DFT results

In the lab, Al4C3 (R-3m) at ambient pressure shows a volume of 11.42 Å³/atom (diffraction). DFT (PBEsol) gives rhombohedral Al4C3 (R-3m) (at 8 GPa) a volume per atom of 11.0 Å3/atom.

DFT (r2SCAN) predicts that MoGeSi (I4mm) has a volume per atom of 14.2 Å3/atom.

DFT (PBEsol) gives WMoRhAl5 (P4/mmm) a volume per atom of 14.7 Å3/atom.

When Cu2GeLi (Fm-3m) is measured, the volume is 12.78 Å³/atom (diffraction). AM05 predicts that Cu2GeLi (Fm-3m) has a volume per atom of 12.2 Å3/atom.

DFT (PBE) predicts that Ge2Si (Fm-3m) has a volume per atom of 20.0 Å3/atom.

DFT (PBEsol) gives Al2As3B (Imm2) a volume per atom of 19.5 Å3/atom.

When unstrained BP (F-43m) is measured, the volume is 11.77 Å³/atom (diffraction). DFT (PBEsol) predicts that zinc blende BP ((001)-plane biaxial strain: +3%) has a volume per atom of 12.1 Å3/atom.

When H2Ti (I4/mmm) is measured, the volume is 7.25 Å³/atom (diffraction). DFT (PBEsol) gives epsilon-H2Ti (I4/mmm) a volume per atom of 7.0 Å3/atom.